Calculated properties

orthorhombic CaLa2Mg3Ni4 (No. 21); r²SCAN; E_form -0.10 eV/atom
tetragonal AuPd12Sn3 (No. 123); PET-OMat-S (machine-learned potential); E_form -0.40 eV/atom
tetragonal Ba2Cl2Fe2OSe2 (No. 139); r²SCAN; E_form -1.72 eV/atom
tetragonal N4TaZr4 (No. 87); vdW-DF-cx (remark: doubtful: it includes the strain energy of another functional's geometry); E_form -1.91 eV/atom
trigonal HgTe6Zn5 (No. 156); r²SCAN; E_form -0.49 eV/atom
tetragonal Br5ClRb2Ti (No. 107); HSE06; E_form -1.73 eV/atom
tetragonal Cu2O2ScSe2Y (No. 99); LAK (remark: doubtful: it includes the strain energy of another functional's geometry); E_form -2.07 eV/atom
BaPbCl4 (P4/mmm); LDA; E_form -2.31 eV/atom
Sc2ZrTaN4 (P2/m); r²SCAN; E_form -1.93 eV/atom
monoclinic BaP6Pt (No. 12); r²SCAN; E_form -0.56 eV/atom
Tl2SbBi (F-43m); SCAN+rVV10 (remark: doubtful: it includes the strain energy of another functional's geometry); E_form 0.14 eV/atom
triclinic CaMgMo2N6 (No. 1); vdW-DF (remark: doubtful: it includes the strain energy of another functional's geometry); E_form -0.75 eV/atom
tetragonal ordered CoRuGe0.5Si0.5 (No. 99); WC (remark: doubtful: it includes the strain energy of another functional's geometry); E_form 0.02 eV/atom
rhombohedral ordered PbSe0.6Te0.4 (No. 166); PBEsol; E_form -0.47 eV/atom
hexagonal Co12Mo2NbW (No. 187); PET-OMat-S (machine-learned potential); E_form -0.10 eV/atom
Rh5RuAl6 (Cmmm); LDA; E_form -1.06 eV/atom
trigonal Co2NiSi3Zr3 (No. 156); r²SCAN; E_form -0.42 eV/atom
tetragonal CuFeHf2 (No. 123); HSE06; E_form 0.05 eV/atom
orthorhombic BaCaCdSb2 (No. 36); r2SCAN+D3(BJ) (remark: doubtful: it includes the strain energy of another functional's geometry); E_form -1.06 eV/atom
tetragonal AsBaPd2Sb (No. 139); PET-OMAD-S (machine-learned potential); E_form -0.78 eV/atom
ZrGe2 (P6222); PET-OMAD-S (machine-learned potential); E_form -0.63 eV/atom
tetragonal Fe2Hf3Ni (No. 139), I4/mmm site ordering, fraction of unlike pairs = 56%; r²SCAN; E_form -0.19 eV/atom
orthorhombic Ag3Cd (No. 63); PBEsol+D3(BJ) (remark: doubtful: it includes the strain energy of another functional's geometry); E_form -0.01 eV/atom
orthorhombic NiRhTi5V (No. 25); HSE06; E_form -0.29 eV/atom
orthorhombic Mo2Si4TaTi (No. 25); AM05 (remark: doubtful: it includes the strain energy of another functional's geometry); E_form -0.42 eV/atom
orthorhombic In3O2Sr7 (No. 65); r²SCAN; E_form -1.32 eV/atom
FePt (Amm2); optPBE-vdW (remark: doubtful: it includes the strain energy of another functional's geometry); E_form -0.12 eV/atom [experiment: FePt (P4/mmm): formation enthalpy -45.9 kJ/mol (give or take 0.02)]
orthorhombic In2Ir2MgNiTi3 (No. 38); SevenNet-0 (machine-learned potential); E_form -0.48 eV/atom
cubic Cu4PdU (No. 216); MACE-MPA-0 (machine-learned potential); E_form -0.09 eV/atom
Rb2AgYF6 (Fm-3m); SevenNet-0 (machine-learned potential); E_form -2.93 eV/atom
tetragonal BiLa2 (No. 139); PBEsol; E_form -0.78 eV/atom
monoclinic ordered Cd0.625Zn0.375S0.875Te0.125 (No. 8); HSE06; E_form -0.76 eV/atom